Computed values

DFT (r2SCAN) predicts that Hf3ZrCN3 (space group I4mm) has a density of states within about 0.2 eV of the Fermi energy of 0.251 states/eV per atom.
DFT (r2SCAN) predicts that Ga2TaSbO8 (space group Cmmm) has a total (electronic + ionic) dielectric constant of 23.
DFT (PBEsol) gives MoCu (space group P6₃/mmc, No. 194) a V/N of 15 Å³/atom.
sX-LDA predicts that CuGeF₆ (space group P1̄, No. 2) ((001) in-plane biaxial strain of -1.5%, no out-of-plane cell relaxation) has a largest local spin magnetic moment μ_spin of 0.914 Bohr magnetons.
hybrid DFT (HSE06) predicts that Fe2P-type Pt₂Ge (space group P6̄2m, No. 189) has a density of states within about 0.2 eV of the Fermi energy of 0.157 states/eV per atom.
DFT (r2SCAN) gives ordered LuTlS₀.₅Se₁.₅ (space group P3m1, No. 156) an electron band mass of 0.38 m0.
DFT-LDA predicts that hcp lead (space group P6₃/mmc, No. 194) (starting from the C2/m structure) has a V/N of 29 Å³/atom. Experimentally, Pb (P63/mmc) has a volume of 29.31 Å³/atom (diffraction).
DFT (PBEsol) gives MgLu₂GeO₆ (space group R3, No. 146) (+2.4% equibiaxial strain in (0001)) a total (electronic + ionic) dielectric constant of 16.
DFT (PBEsol) gives Ti4InGeN2 (space group P-6m2) an elastic constant C33 of 277.5 GPa, an elastic constant C44 of 116.2 GPa, a Poisson's ratio (Voigt–Reuss–Hill average) of 0.268, a longitudinal wave velocity of the polycrystalline aggregate of 6.715 km/s, a transverse wave speed c_T in a polycrystalline solid of 3.781 km/s and an elastic Debye temperature θ_D of 529.4 K.
PET-OMAD-S (machine-learned potential) gives ordered Rb₀.₅Cs₀.₅InSe₂ (space group P6̄m2, No. 187) (remark: without LO-TO splitting) a top zone-centre optical mode of 204 cm-1.
DFT (PBEsol) predicts that ScAlWO₆ (space group P3̄1c, No. 163) has a ΔH_f of -2.7 eV per atom.
DFT (PBEsol) gives MgGeAs2 (space group I-42d) a Γ-point frequency of the computational cell's topmost phonon branch of 287.7 cm-1.